Formula  Symmetry  System  Method  Remark  Result  experiment
BaAl4Se7  Pc  on the r2SCAN+rVV10 structure  G₀W₀@r2SCAN  -  theoretical band gap 4.15 eV  -
C15 TaV2  Fd-3m  -  vdW-DF3-opt2  -  elastic constant C33 263 GPa; elastic constant C44 30.3 GPa; elastic constant C66 30.3 GPa  -
tetragonal Be4B (tetraberyllium boride)  P4/nmm  -  revTPSS  -  isotropic shear modulus 152 GPa; isotropic Young's modulus 335 GPa; isotropic Poisson's ratio 0.100; elastic constant C11 377 GPa; elastic constant C12 -13.6 GPa; elastic constant C13 55.5 GPa  shear modulus = 135 GPa (ceramic, contains BeO and BeB2 impurities, some porosity), Poisson's ratio = 0.094 (ceramic, 1.5% voids)
ilmenite iron(II) titanate  R-3  -  BLYP  -  lattice constant a 5.128 Å; lattice constant c 14.277 Å  a = 5.086, c = 14.077 Å (powder X-ray diffraction)
rhombohedral ScCl3 (scandium chloride)  R-3  -  HSEsol  -  lattice constant a 6.367 Å; lattice constant c 18.973 Å  a = 6.384, c = 17.78 Å (BiI3 type)
hexagonal CuDyGe  P63mc  -  rVV10  -  lattice constant a 4.294 Å; lattice constant c 7.258 Å  a = 4.231, c = 7.179 Å (polycrystal, 300 K, powder XRD)
cubic perovskite thallium manganese chloride  Pm-3m  -  PBE0  in its own antiferromagnetic order  magnetic moment 0.00 μB per atom  -
lacunar spinel V4AlS8  F-43m  -  BEEF-vdW  -  magnetic moment 0.38 μB per atom  -
phenacite-type germanium nitride  -  -  r2SCANh  -  formation energy -0.18 eV per atom  Ge3N4 (phase not stated): formation enthalpy = -15.7 kcal/mol, or -0.0973 eV/atom (298 K)
orthorhombic SnMgSrSe4  Fdd2  -  r2SCAN+D3  -  theoretical least direct gap 2.45 eV  -
C15 Co2Nb  Fd-3m  -  BEEF-vdW  -  volume 12.8 Å³ per atom  volume = 12.95 Å³/atom (diffraction)
TiS3  P21/m  -  HSEsol  -  theoretical least direct gap 0.99 eV  band gap = 1.07 eV (optical absorption)
phenakite-type lithium molybdate  -  -  LDA  -  lattice constant a 14.028 Å; lattice constant c 9.359 Å  a = 14.24 Å
schreibersite (triiron phosphide)  -  -  PBE+U  in its own antiferromagnetic order  magnetic moment 0.00 μB per atom  saturation moment per atom = 1.35 μB
hexagonal lanthanum bromide  P63/m  -  revPBE+D3  -  lattice constant a 7.892 Å; lattice constant c 4.506 Å  a = 7.965, c = 4.512 Å (diffraction)
hexagonal close-packed yttrium  -  -  revPBE+D3  -  lattice constant a 3.598 Å; lattice constant c 5.586 Å  a = 3.66 Å (hcp, 298 K)
thortveitite-type manganese pyrophosphate  C2/m  -  HSE06  of the electrons alone, at long wavelengths  refractive index 1.70; birefringence 0.0239  refractive index = 1.695 (at 589 nm)
Be4Si2O7(OH)2  Cmc21  -  SCAN  -  lattice constant a 8.667 Å; lattice constant b 15.152 Å; lattice constant c 4.552 Å  a = 8.713, b = 15.268, c = 4.568 Å (diffraction, on the paper's own axes)
spinel cadmium chromium selenide  Fd-3m  -  RPBE  -  isotropic shear modulus 24.6 GPa; isotropic Young's modulus 64.8 GPa; isotropic Poisson's ratio 0.316; elastic constant C11 81.2 GPa; elastic constant C12 47.6 GPa; elastic constant C13 47.6 GPa  -
orthorhombic Li2GeO3 (lithium metagermanate)  Cmc21  -  RPBE  -  elastic constant C33 118 GPa; elastic constant C44 49.2 GPa; elastic constant C66 34.7 GPa  -
AlB2-type magnesium diboride  -  -  PBEsol  -  lattice constant a 3.065 Å; lattice constant c 3.496 Å  a = 3.086, c = 3.524 Å (hexagonal)
tetragonal LaB4 (lanthanum tetraboride)  P4/mbm  -  BLYP  -  volume 11.5 Å³ per atom  volume = 11.21 Å³/atom (diffraction)
zinc blende indium arsenide  F-43m  -  PBE+D3  -  longitudinal speed of sound 3.99 km/s; transverse speed of sound 2.15 km/s; Debye temperature 232 K  longitudinal speed of sound = 4.2 km/s, transverse speed of sound = 2.35 km/s, Debye temperature = 249 K (sphalerite, 0 K)
B19 PdTi  Pmma  -  r2SCAN  -  volume 15.6 Å³ per atom  PdTi (Pm-3m): volume = 16.08 Å³/atom (diffraction)